DFT results

crystal & symmetry & case & method & remark & calculated band gap [eV] & experiment \\
\hline
Bi$_2$Ni$_2$ZrMg (110) & I$\bar{4}$2d & thickness t = 4.4 Å & vdW-DF3-opt2 & - & 0.26 & - \\
K2CoF6 & Fm-3m & - & HSE06 & doubtful: the run may have ended in a false, metastable or unconverged electronic or spin state & 1.92 & - \\
FePt2Ni & I-4m2 & (100) surface, 7.4 Å film & HSE06 & - & 0.00 & - \\
IrNbSr (100) & P4/nmm & thickness t = 11.3 Å & r²SCAN+D3(BJ) & - & 0.00 & - \\
GaAgAuSc (110) & F$\bar{4}$3m & thickness t = 9.2 Å & TM & - & 0.00 & - \\
BiAu & Fddd & - & HSE06 & - & 0.00 & - \\
ordered W$_{0.5}$Mo$_{0.5}$Si (110) & P4mm & thickness t = 13.4 Å & HSE06 & - & 0.00 & - \\
cubic Ti2CrIr & Fm-3m & (110) surface plane, 4.3 Å film & HSE06 & - & 0.00 & - \\
NbTa$_2$AsP$_2$ & - & (010) slab, ~15 Å thick ({10-10} of the parent hexagonal lattice) & HSE06 & - & 0.00 & - \\
Al$_4$Cu$_2$Co (010) & Cm & thickness t = 4.1 Å & HSE06 & - & 0.00 & - \\
hexagonal chromium heminitride (10$\bar{1}$0) & - & thickness t = 8.2 Å & HSE12s & - & 0.00 & bulk Cr2N (P-31m): band gap 0 eV (metallic, no gap) \\
InAgAuY (110) & F$\bar{4}$3m & thickness t = 7.3 Å & HSE06 & - & 0.00 & - \\
monoclinic SnHgAg2SeSTe2 & Cm, No. 8 & - & OFR2 & - & 0.00 & - \\
MgHgTe2 & Pmn21 & (100) surface, 6.9 Å film & PBEsol & - & 1.50 & - \\
GaY$_3$S$_6$ & Cmc2$_1$ & - & HSE06 & - & 3.11 & band gap 2.88 eV (powder, optical absorption edge) \\
Zr2TiS3Se3 & R3 & - & CAM-B3LYP & - & 3.55 & - \\